Ta4Nb2N3 (C2/m)
functional: DFT-PBEsol
near-Fermi-level density of states (DOS, window half-width ≈ 0.2 eV): 0.383 states/eV per atom

ordered W0.5Mo0.5S2 (P-6m2), +2.4% equibiaxial strain in (0001), other strain components zero
functional: DFT-r2SCAN
directional harmonic mean hole mass ⟨1/mh*⟩⁻¹: 0.592 m0

InNbS4 (R-3m), at 5 GPa
functional: DFT-PBEsol
average volume per atom: 18.7 Å3/atom

CdZnF4 (Cmmm), -3% uniaxial strain along [100]
functional: rSCAN
calculated band gap: 3.76 eV

Ge2SeTe (P4/mmm), at 2 GPa
functional: AM05
remark: without LO-TO splitting
ω_max(Γ): 114 1/cm

Sn2SSe (R-3m)
functional: DFT-PBE
average volume per atom: 26.4 Å3/atom

zinc-blende indium monoantimonide, biaxial ε∥ = +3%, (001) plane
functional: DFT-r2SCAN
E_strain: 11.16 meV/atom
average of the two in-plane principal stresses (tension taken as positive): 1.656 GPa

Bi2SeTe2, two-dimensional crystal
functional: DFT-PBE
lowest Γ-point phonon frequency excluding acoustic modes (imaginary reported as negative): 34.31 1/cm

SnSi5C6 (R3), +1.6% biaxial strain in the (0001) plane
functional: GFN1-xTB (tight binding)
average volume per atom: 11.9 Å3/atom

Nb2O5 (diniobium pentoxide) (P2/m)
functional: DFT-PBEsol
calculated smallest direct gap: 2.546 eV
experiment: Nb2O5 (orthorhombic, Pbam): band gap 3.5 eV

Ti3AlN (Pm-3m), at 1.5 GPa
functional: DFT (LDA)
average volume per atom: 13.2 Å3/atom

ilmenite-type manganese metastannate, +0.75% uniaxial deformation along [1-100]
functional: rigid-ion Morse (force field)
E_strain: 0.432 meV/atom
uniaxial stress (+ tensile, − compressive): 1.516 GPa

ScAu2 (I4/mmm)
functional: MACE-MPA-0 (machine-learned potential)
average volume per atom: 18.8 Å3/atom

Sr3ZrHfTiO9 (Amm2)
functional: DFT (LDA)
CBM effective mass: 0.64 m0

Mo3S4Te2, sheet, +1.6% uniaxial strain along a shortest lattice vector
functional: PBE0@PBE
calculated smallest direct gap: 2.732 eV

RbKHgO2 (I4mm), -1.2% uniaxial strain along [001]
functional: DFT-PBE
static dielectric constant κ: 7.8

AgLi2CuS2 (P-6m2)
functional: DFT-PBE
remark: doubtful: the gap is so narrow that the bands may be inverted
CBM effective mass: 0.10 m0

Ga4HfO8 (C2/m), keeping the Ga4GeO8 lattice
functional: DFT-PBEsol
mean NN distance: 1.854 angstrom
average of the 6 shortest interatomic distances from the Hf site: 2.027 angstrom

PdO (palladous oxide) (Fm-3m)
functional: DFT-r2SCAN
remark: doubtful: a missing or small moment may come from starting with too little spin, or none
structural energy difference relative to the P42/mmc form: 492.6 meV/atom

LuVHg (Fmm2), biaxial ε∥ = -3%, (010) plane
functional: DFT-PBEsol
maximum site-projected spin moment: 2.450 μ_B
average of the two in-plane principal stresses (tension taken as positive): -7.076 GPa

RbAu3S2 (C2/m), -0.75% uniaxial deformation along [010]
functional: DFT-PBE
average volume per atom: 29.6 Å3/atom

V2W2CN3 (Pmm2)
functional: optB88-vdW
formation energy: -0.65 eV per atom

ordered Ge0.875Sn0.125 (P3m1), +3% equibiaxial strain in (0001), other strain components zero
functional: DFT-PBEsol
E_strain: 19.21 meV/atom
average of the two in-plane principal stresses (tension taken as positive): 4.073 GPa

zinc-blende indium monophosphide
functional: DFT (LDA)
formation energy: -0.22 eV per atom
experiment: formation enthalpy -22 kcal/mol, or -0.477 eV/atom (sphalerite, 298 K)

ordered Na0.5Li0.5AuGe (Imm2)
functional: PBE+D3
remark: doubtful: it includes the strain energy of another functional's geometry
formation energy: -0.29 eV per atom

NbSiC2 (P3m1)
functional: MACE-MPA-0 (machine-learned potential)
average volume per atom: 12.6 Å3/atom

BN (boron nitride) (Fmm2)
functional: DFT (LDA)
calculated smallest direct gap: 4.427 eV
experiment: BN (hexagonal (h-BN), P63/mmc): smallest direct gap 6.4 eV (film, 300 K, photocurrent spectroscopy)

cubic ReO3 (Pm-3m), +2% uniaxial strain along [001], other dimensions held
functional: DFT-r2SCAN
remark: doubtful
near-Fermi-level density of states (DOS, window half-width ≈ 0.2 eV): 0.224 states/eV per atom

cubic indium mononitride
functional: DFT-PBE
average volume per atom: 16.0 Å3/atom
experiment: InN (P63mc): volume 15.39 Å³/atom (diffraction)

ordered Hg0.5Zn0.5S0.75Te0.25 (P3m1)
functional: DFT-PBE
average volume per atom: 25.7 Å3/atom

CoPt2RuSi4 (Pm), at 1.5 GPa
functional: DFT-r2SCAN
d_max from Si to its first coordination shell: 2.863 angstrom
ΔV/V0: -0.733 %

CoPt3Si8 (Cmmm), +1.5% uniaxial strain along [001]
functional: MACE-MPA-0 (machine-learned potential)
average volume per atom: 15.6 Å3/atom